[r2SCAN+rVV10] Ag3 Rb1 Se5 Sm2 (No. 63): mean atomic volume = 26.0 Å³/atom; vs expt.: volume 26.06 Å³/atom (diffraction)
[DFT (r2SCAN)] N5 Sc1 Ti4 (No. 12): net spin moment = 0.00 μB per atom
[DFT (r2SCAN)] Ba1 O6 V2 (No. 21): D_calc = 3.92 g/cm3, decomposition energy (negative if stable) = -14 meV atom⁻¹, cohesive energy per atom = 6.00 eV per atom
[DFT (r2SCAN)] (01-11) Cr1 O6 Sc1 Te1 surface (No. 150) (remark: may be polar): surface formation energy = 1.35 J/m²
[DFT (r2SCAN)] Mg1 Pd2 Sn2 (No. 59): formation energy = -0.55 eV per atom
[DFT (r2SCAN)] (1 1 -2) C1 O5 Ti4 surface (No. 12): work function = 3.50 eV
[DFT (r2SCAN)] Dy4 Hg1 Ni1 (No. 216): mean atomic volume = 24.8 Å³/atom
[r2SCAN+U] F6 Ni1 Pb1 (No. 148): bulk modulus K = 32 GPa
[DFT (r2SCAN)] B2 Ca1 Ge1 O6 (No. 148): computed energy gap = 5.47 eV
[r2SCAN+rVV10] AgCuI2 (I-42d), (001) surface: surface formation energy = 0.26 J/m²
[DFT (r2SCAN)] Mn3Co4Al (I4/mmm), (114) surface: surface formation energy = 2.40 J/m²
[AFQMC on cohesion (against r2SCAN)] B1 Li1 Si1 (No. 216): auxiliary-field quantum Monte Carlo correction to the cohesive energy = -0.03 eV per atom
[DFT (r2SCAN)] (1 0 3) Cu2 Ga1 Ge1 La1 surface (No. 129): work function = 3.90 eV
[DFT (r2SCAN)] Rb2TeBr6 (I4/m): bulk modulus K = 12 GPa; vs expt.: Rb2TeBr6 (Fm-3m): bulk modulus 15.25 GPa (powder, synchrotron X-ray diffraction to 6.8 GPa)
[DFT (r2SCAN)] clinopyroxene MgGeO3 (No. 15): mean atomic volume = 10.9 Å³/atom; vs expt.: volume 10.88 Å³/atom (293 K, diffraction)
[AFQMC on the volume (with the RPA's size correction)] orthorhombic BeSiN2: AFQMC bulk modulus = 235.5 GPa, AFQMC equilibrium volume = 8.37 Å³/atom, relative AFQMC correction to the equilibrium volume = 0.5 %; vs expt.: volume 8.36 Å³/atom (diffraction)
[DFT (r2SCAN)] Al8 Fe4 Zr1 (No. 139): net spin moment = 0.49 μB per atom
[r2SCAN+rVV10] Ag2HgSnTe3S (Cm): computed smallest direct band-gap energy Eg,dir = 0.27 eV
[r2SCAN+rVV10] Al1 Sb1 Te1 Zn1 (No. 25): formation energy = -0.34 eV per atom
[DFT (r2SCAN)] half-Heusler MgNiSb: net spin moment = 0.00 μB per atom
[r2SCAN+DMFT at 600 K, paramagnetic] N3 Sc1 Ti2 (No. 71): DMFT mass enhancement 1/Z = 1.17, DMFT instantaneous local magnetic moment = 1.391 Bohr magnetons, local magnetic moment at long times in dynamical mean-field theory = 0.08 Bohr magnetons, Eg (DMFT, paramagnetic) = 0.0 eV
[r2SCAN+rVV10] SbF3 (Ama2): D_calc = 4.80 g/cm3, decomposition energy (negative if stable) = -81 meV atom⁻¹, cohesive energy per atom = 3.84 eV per atom; vs expt.: density 4.38 g/cm³, cohesive energy 3.66 eV per atom (heats of formation)
[DFT (r2SCAN)] B6 Cr2 Y1 (No. 71), ISPIN = 1: D_calc = 5.23 g/cm3, cohesive energy per atom = 5.91 eV per atom, electronic density of states at the Fermi level N(EF) = 0.438 per eV per atom
[DFT (r2SCAN)] In3 Mn1 (No. 136): net spin moment = 0.00 μB per atom
[diffusion Monte Carlo on cohesion (with LDA's fixed nodes, against r2SCAN)] Al2 Be1 N4 Si1 (No. 7): ΔE_coh (DMC − DFT) = -0.01 eV per atom
[DFT (r2SCAN)] (11-20) In1 Sc1 Te3 surface (No. 160): surface formation energy = 0.45 J/m²
[G0W0 with the Bethe-Salpeter equation (from r2SCAN)] elpasolite Rb2NaYF6: computed optical bandgap at the G0W0/BSE level = 9.67 eV, lowest direct exciton energy (G0W0+BSE) = 9.67 eV, computed excitonic binding energy entering the optical bandgap = 1.49 eV
[G0W0@HSE06 with spin-orbit coupling] Ge2 Zr1 (No. 63): energy margin of the class assignment at the G0W0 level = 1.30 eV
[DFT-PBEsol] tau4-FeAl3Si2 (No. 60): mean atomic volume = 14.2 Å³/atom
[r2SCAN+rVV10] (1 1 0) Al1 H1 O4 Si1 surface (No. 14) (remark: perhaps lowered by a distortion): surface formation energy = 1.45 J/m²
[DFT (r2SCAN)] Ti2SnC MAX phase (P63/mmc): D_calc = 6.32 g/cm3, decomposition energy (negative if stable) = -40 meV atom⁻¹, cohesive energy per atom = 5.86 eV per atom, electronic density of states at the Fermi level N(EF) = 0.43 per eV per atom; vs expt.: density 6.36 g/cm³ (211 MAX phase, theoretical density from lattice parameters)
[r2SCAN+DMFT at 600 K with a fixed double counting] Al4 Co1 Fe3 (No. 123): spectral weight on magnetic ions normalised to the total at the poorer edge of the DMFT energy gap, assigned 0 if there is no gap or a broad band sets it = 0.00 %, average long-lived magnetic moment of the Fe atoms from DMFT = 1.07 Bohr magnetons